First-principles data

compound; space group; system; theory; result; experiment
Ca2Ag4ZnAl3; P-4m2; -; r2SCAN; "unit-cell edge length a 4.339 Å; c lattice constant 10.95 Å"; -
BaAg2SiSe2Te2; C2; -; r2SCAN; "unit-cell edge length a 10.16 Å; cell parameter along the b axis 8.555 Å; c lattice constant 7.279 Å"; -
ordered InTe0.25S0.75; No. 6; substitutional selenium on the tellurium site (Se_Te), 1 of 4 replaced; r2SCAN; "unit-cell edge length a 4.886 Å; cell parameter along the b axis 4.064 Å; c lattice constant 10.85 Å; ⟨d_NN⟩ (dopant site, 3-fold coordination) 2.663 Å; ΔV_atom/V_atom -1.387 %"; -
m-lanthanum orthoniobate; -; substitutional zinc on the niobium site (Zn_Nb), 1 of 4 replaced; r2SCAN; "unit-cell edge length a 7.935 Å; cell parameter along the b axis 11.56 Å; c lattice constant 5.580 Å; ⟨d_NN⟩ (dopant site, 4-fold coordination) 1.954 Å; ΔV_atom/V_atom 0.161 %"; -
osmium disilicide; No. 64; substitutional iridium on the osmium site (Ir_Os) (site 1 of 2), 1 of 16 replaced; r2SCAN; "unit-cell edge length a 10.20 Å; cell parameter along the b axis 8.119 Å; c lattice constant 8.215 Å; ⟨d_NN⟩ (dopant site, 8-fold coordination) 2.482 Å; ΔV_atom/V_atom 0.309 %"; -
Cr3W4CN6; P3m1; -; PBEsol; "unit-cell edge length a 2.797 Å; c lattice constant 19.07 Å"; -
Sc3S2; R-3m; -; r2SCAN; "unit-cell edge length a 3.593 Å; c lattice constant 26.29 Å"; -
PuB2C; No. 166; -; PBEsol; "unit-cell edge length a 6.528 Å; c lattice constant 10.61 Å"; a = 6.509, c = 10.818 Å (ThB2C-type rhombohedral, single crystal, 295 K, hexagonal setting, single-crystal X-ray diffraction)